We ran GGA-PBEsol on Ba2CuO2I in R-3m and found that its energy of formation is -2.05 eV per atom.
When CuAu-ordered GaAlN2 in P-4m2 is calculated with GGA-PBEsol, the elastic constant C13 is 152.8 GPa, the elastic constant C33 is 275.5 GPa, the elastic constant C44 is 163.2 GPa, the Poisson's ratio (Hill average) is 0.259, the Vickers hardness (empirical estimate) is 16.92 GPa and the longitudinal speed of sound in a polycrystal is 8.524 km/s.
When InB3P4 in P-4m2 is calculated with rSCAN (remark: doubtful: it includes the strain energy of another functional's geometry), the energy of formation is -0.18 eV per atom.
When TiSiC2 in R3m is calculated with GGA-PBEsol, the volume is 11.6 Å³ per atom.
We ran MACE-MPA-0 (machine-learned potential) on TiSiO4 in I-4m2 (remark: doubtful: the cell's symmetry or starting geometry may have kept it from a lower structure) and found that its volume is 20.9 Å³ per atom.
We ran GGA-PBEsol on HfAu2Al in Fm-3m (at the lattice parameters of HfAu2In) and found that its density of states within about 0.2 eV of the Fermi level is 0.325 states/eV per atom and its mean Fermi velocity is 7.768 10⁵ m/s.
When PbTiO3 in P4mm (+1.5% biaxial strain parallel to (001)) is calculated with GGA-PBEsol, the bulk modulus is 100 GPa. When unstrained PbTiO3 (P4mm) is measured, the bulk modulus is 81.56 GPa.
When fluorite-type LuH2 is calculated with GGA-PBEsol, the lowest optical phonon at the zone centre (negative if imaginary) is 997.0 cm⁻¹, the electron-phonon coupling constant λ is 0.271 and the electrons' mean free path at 300 K is 11.77 nm.
We ran LAK on gamma-TiCu in P4/nmm (remark: doubtful: it includes the strain energy of another functional's geometry) and found that its energy of formation is -0.08 eV per atom. Experimentally, it has a formation enthalpy of -22.2 kJ/mol (powder, calorimetry).
We ran GGA-PBEsol on TiNbC in P3m1 and found that its lattice constant a is 3.057 Å, its lattice constant c is 4.896 Å, its density is 6.401 g/cm³ and its mean distance to the nearest neighbour is 2.134 Å.
We ran Stillinger-Weber (force field) on zinc-blende CdSe in F-43m (at 1 GPa) and found that its volume is 27.2 Å³ per atom. In the lab, CdSe (P63mc) at ambient pressure shows a volume of 28.05 Å³/atom (diffraction).
When bcc Ta is calculated with GGA-PBE, the volume is 18.3 Å³ per atom. As measured, it has a volume of 18.06 Å³/atom (diffraction).
When fcc Ca in Fm-3m is calculated with GGA-PBEsol, the electron-phonon coupling constant λ is 0.151 and the electrons' mean free path at 300 K is 15.82 nm.
When K8Te3Se in Pm-3m is calculated with WC (remark: doubtful: it includes the strain energy of another functional's geometry), the energy of mixing from K2Te and K2Se in the Fm-3m structure is 5.606 meV/atom.
When TiWC in P3m1 is calculated with MACE-MPA-0 (machine-learned potential), the volume is 12.4 Å³ per atom.
We ran r²SCAN on KNaI2 in P4/mmm (remark: doubtful: it includes the strain energy of another functional's geometry) and found that its energy of mixing from NaI and KI in the Fm-3m structure is 33.84 meV/atom.
When NiIr3 in P4/mmm is calculated with r²SCAN, the elastic constant C13 is 243.8 GPa, the elastic constant C33 is 453.7 GPa, the elastic constant C44 is 239.4 GPa, the Drude plasma energy (mean over directions) is 7.753 eV, the Drude plasma energy (in the basal plane) is 7.989 eV and the Drude plasma energy (along c) is 7.258 eV.
When TiTaCN in P4/mmm (at the lattice parameters of TiHfCN) is calculated with GGA-PBEsol, the mean distance to the nearest neighbour is 2.200 Å and the mean distance from the Ta site to its 6 nearest neighbours is 2.208 Å.
When half-Heusler YNiSb is calculated with WC, the calculated smallest direct gap is 1.272 eV.
When defect chalcopyrite CdGa2S4 is calculated with DFT-LDA, the mean electron mass is 0.20 electron masses. As measured, CdGa2S4 (I-4) has an electron mass of 0.21 m_e (single crystal, along c, 10 K, analysis of measured exciton spectra).
We ran PET-OMAD-S (machine-learned potential) on L12 ScGa3 in Pm-3m (-2.25% biaxial strain parallel to (111)) and found that its lowest optical phonon at the zone centre (negative if imaginary) is 127.1 cm⁻¹.
We ran DFT-LDA on L12 TiPd3 and found that its mean Fermi velocity is 2.577 10⁵ m/s.
We ran r²SCAN on IrCu in P4/mmm and found that its density of states within about 0.2 eV of the Fermi level is 1.441 states/eV per atom and its mean Fermi velocity is 3.565 10⁵ m/s.
We ran PET-OMAD-S (machine-learned potential) on zinc-blende GaSb in F-43m (at 3 GPa) (remark: without LO-TO splitting) and found that its top optical phonon is 230 cm⁻¹. Experimentally, GaSb (zinc blende, F-43m) at ambient pressure has a highest zone-centre phonon of 225.6 cm⁻¹ (Raman scattering).
We ran GGA-PBEsol on NiCuAl3 in P3m1 (remark: without LO-TO splitting) and found that its top optical phonon is 386 cm⁻¹.
When beta1-Ni3Si is calculated with GGA-PBEsol, the lattice constant a is 3.461 Å, the density is 8.177 g/cm³, the mean distance to the nearest neighbour is 2.447 Å, the shortest distance from Ni to its first shell of neighbours is 2.447 Å and the longest distance from Ni to its first shell of neighbours is 2.447 Å. As measured, Ni3Si (Pm-3m) has a = 3.5 Å (L1_2) and a density of 7.905 g/cm³ (Cu3Au type).
We ran GGA-PBEsol on CdZnSe2 in P3m1 and found that its bulk modulus is 57 GPa.
We ran HSE06@PBE on NaNCO in R3m (at 8 GPa) and found that its calculated band gap is 6.17 eV.
We ran GGA-PBEsol on CrB-type TaB and found that its resistivity at 300 K is 8.6 μΩ cm. When it is measured, the resistivity is 100 μΩ cm (rhombic).
We ran GGA-PBEsol on CuAu-ordered GaAlAs2 and found that its bulk modulus is 71 GPa.
We ran GGA-PBEsol on Ca2N in R-3m and found that its lattice constant a is 3.562 Å, its lattice constant c is 19.03 Å, its density is 2.243 g/cm³ and its mean distance to the nearest neighbour is 2.405 Å. As measured, it has a = 3.627, c = 18.972 Å (298 K, diffraction).
When Si2GeSn in Fmm2 is calculated with r²SCAN, the lattice constant a is 4.050 Å, the lattice constant b is 9.707 Å, the lattice constant c is 10.33 Å, the density is 4.047 g/cm³, the mean distance to the nearest neighbour is 2.448 Å and the shortest distance from Si to its first shell of neighbours is 2.388 Å.